- Sc2TiO5 (P21/c): hybrid DFT (HSE06) calculated least direct gap 5.39 eV, density 3.63 g/cm³
- β′-MoO3: hybrid DFT (HSE06) calculated least direct gap 2.83 eV, calculated band gap with spin-orbit coupling 2.82 eV [observed: MoO3 (Pnma): band gap 2.9 eV (direct); MoO3 (orthorhombic alpha-MoO3, Pnma): smallest direct gap 3.2 eV (nanostructure, diffuse reflectance spectroscopy)]
- Bi2S3 (bismuth sulfide) (Fddd): r²SCAN+rVV10 calculated least direct gap 1.24 eV [observed: Bi2S3 (Pnma): smallest direct gap 1.7 eV (electrodeposited film)]
- Gd2Zr2O7 (Fd-3m): hybrid DFT (HSE06) calculated least direct gap 4.79 eV, density 6.87 g/cm³, energy above competing phases 15 meV/atom
- Ag2MgGeTe4 (I-42m): hybrid DFT (HSE06) calculated least direct gap 0.81 eV, calculated band gap with spin-orbit coupling 0.57 eV
- TlGaTe2 (thallium gallium telluride) (C2): hybrid DFT (HSE06) calculated least direct gap 1.53 eV, density 6.27 g/cm³, energy above competing phases 8 meV/atom
- MgV3O6 (magnesium vanadium oxide) (P1): r²SCAN+U calculated least direct gap 0.63 eV
- Ti5Fe2Ru8Sn2Si3 (C2/m): hybrid DFT (HSE06) calculated least direct gap 1.05 eV, calculated band gap with spin-orbit coupling 0.94 eV